How well do first-principles methods describe La5Sn3I (P63/mcm)?

### Volume
| source | value | notes |
|---|---|---|
| r2SCAN | 32.99 Å³/atom | calculated |
| MACE-MPA-0 (machine-learned potential) | 33.04 Å³/atom | calculated |
| PBE | 32.91 Å³/atom | calculated |
| PBEsol | 31.26 Å³/atom | calculated |
| measured | 31.45 Å³/atom | diffraction |

### Lattice constant c
| source | value | notes |
|---|---|---|
| r2SCAN | 7.154 Å | calculated |
| measured | 6.987 Å | diffraction |

### Lattice constant a
| source | value | notes |
|---|---|---|
| r2SCAN | 9.789 Å | calculated |
| measured | 9.673 Å | - |